With r2SCANh, we obtain for O₂₄P₆TaTeTi₂ (space group No. 146) a calculated band gap of 2.59 eV.
Calculations on the (121) surface of MgIn2O4 (space group Imma) with r2SCAN yield a surface energy of 1.46 J/m2.
Calculations on Ge₃Ni₁₂Te₂ (space group No. 119) with r2SCAN+rVV10 yield a density of 8.87 g/cm³, an energy above competing phases of 63 meV/atom, a cohesive energy of 4.66 eV/atom and a states at Fermi level of 0.35 per eV per atom.
Calculations on Zr2CN (space group I41/amd) with r2SCAN yield a shear modulus of 184 GPa and a Young's modulus of 442 GPa.
Calculations on OsP₄Si₂ (space group No. 1) with an optimally tuned hybrid (PBE-based, with a spin-orbit correction) yield a calculated excess of the least direct gap over the band gap, by the optimally tuned hybrid of 0.27 eV.
Calculations on Ag2CrVSe4 (space group Cm) with r2SCAN+rVV10 (remark: the magnetic order is undecided) yield a net magnetic moment of 0.62 μB/atom.
With r2SCAN, we obtain for intermetallic K₂Li₄Au₃ (space group No. 139) a bulk modulus of 17 GPa.
Calculations on intermetallic Cs₂Na₁₀Pt₁₃Cu₁₀ (space group No. 12) with r2SCAN yield a formation energy of -0.25 eV/atom.
Calculations on CaVO₂ (calcium vanadium oxide) (space group No. 141) with r2SCAN+U yield a formation energy of -2.67 eV/atom.
Calculations on Co4Sc3Cr2V3O16 (space group P2) with r2SCAN yield a density of 4.81 g/cm³, an energy above competing phases of 41 meV/atom and a cohesive energy of 5.99 eV/atom.
In the lab, GeSe (Pnma) shows a band gap of 1.0 eV (single crystal, optical absorption). With r2SCAN+D4, we obtain for germanium(II) selenide (space group No. 31) a calculated band gap of 0.83 eV.
In experiments on LiGaTe2 (I-42d), the band gap is 2.41 eV (chalcopyrite, single crystal, 298 K). Calculations on chalcopyrite LiGaTe2 (space group I-42d) with HSE06 yield a calculated least direct gap of 2.57 eV and a calculated band gap with spin-orbit coupling of 2.22 eV.
With r2SCAN, we obtain for a neutral vacant K site in ordered Rb₀.₅K₀.₅Si (space group No. 195) a change of the net moment by a vacancy of 0.93 μB.
Calculations on CsIr₂Ge₂ (cesium iridium germanide) (space group No. 139) with r2SCAN yield a density of 8.80 g/cm³, a cohesive energy of 4.85 eV/atom and a states at Fermi level of 0.537 per eV per atom.
Calculations on the (001) face of As₄MnNi₄O₂₆Re₂Te (space group No. 2) with r2SCAN+U+rVV10 yield a semilocal electron affinity of 6.49 eV and a semilocal ionisation energy of 9.19 eV.
Calculations on Sc₄Cr₅Re₂O₂₈ (scandium chromium rhenium oxide) (space group No. 1) with r2SCAN+rVV10 yield a shear modulus of 14 GPa and a Young's modulus of 33 GPa.